{"formula": "rubidium tetrachloroaurate(III) (RbAuCl₄)", "sg": "C2/c", "xc": "vdW-DF2", "cell volume per atom [Å3/atom]": 30.8, "experiment": "volume = 29.33 Å³/atom (diffraction)"}
{"formula": "strontium aluminum niobate (Sr₂AlNbO₆)", "sg": "Fm3̄m", "xc": "BLYP", "enthalpy of formation [eV atom⁻¹]": -3.13}
{"formula": "MnP-type IrSi", "sg": "Pnma", "xc": "BLYP", "unit-cell parameter a [Å]": 5.598, "b-axis length [Å]": 3.541, "cell parameter along the c axis [Å]": 6.223, "experiment": "a = 5.558, b = 3.211, c = 6.273 Å (diffraction, on the paper's own axes)"}
{"formula": "wolframite-type zinc tungsten oxide", "xc": "B3LYP", "calculated min. direct gap [eV]": 4.76}
{"formula": "LaVI₅O₁₆", "sg": "P2₁/c", "xc": "r2SCAN+D3", "calculated min. direct gap [eV]": 1.50}
{"formula": "La₃Si₂", "sg": "P4/mbm", "xc": "HSE06", "enthalpy of formation [eV atom⁻¹]": -0.72}
{"formula": "rutile nickelous fluoride", "xc": "PBE0", "bulk modulus B [GPa]": 119, "experiment": "bulk modulus = 120.7 GPa (adiabatic)"}
{"formula": "zircon-type ytterbium(III) phosphate", "xc": "r2SCAN+D4", "remark": "with HSE06's ε∞", "highest zone-center phonon frequency with LO-TO splitting [cm^-1]": 1218}
{"formula": "scheelite-type CaMoO4", "sg": "I41/a", "xc": "HSE06+D3", "static dielectric constant ε_0": 10.7, "experiment": "static permittivity = 10.79"}
{"formula": "1T-ZrSe2", "sg": "P-3m1", "xc": "r2SCAN", "cell volume per atom [Å3/atom]": 26.9}
{"formula": "orthorhombic strontium bismuth niobium oxide", "xc": "B3LYP", "cell volume per atom [Å3/atom]": 14.6, "experiment": "volume = 13.53 Å³/atom (diffraction)"}
{"formula": "α-manganese(II) molybdate", "xc": "AM05", "Mn spin magnetic moment m_s [μB]": 3.89}
{"formula": "rubidium tetrachlorocuprate(II) (Rb₂CuCl₄)", "sg": "Cmce", "xc": "revPBE+D3", "isotropic modulus of rigidity [GPa]": 7.11, "isotropic modulus of elasticity E [GPa]": 18.5, "orientation-averaged Poisson's ratio": 0.304, "elastic stiffness c11 [GPa]": 39.8, "elastic stiffness c12 [GPa]": 9.9, "elastic stiffness c13 [GPa]": 9.9}
{"formula": "spinel sodium wolframate", "xc": "PBEsol", "cell volume per atom [Å3/atom]": 13.5, "experiment": "volume = 13.59 Å³/atom (298 K, diffraction)"}
{"formula": "double perovskite barium zinc tungstate", "xc": "HSE06", "electronic dielectric constant": 4.31}
{"formula": "Ga2Sn2S5", "sg": "Pna21", "case": "on the r2SCAN structure", "xc": "G0W0@HSE06", "calculated min. direct gap [eV]": 2.85}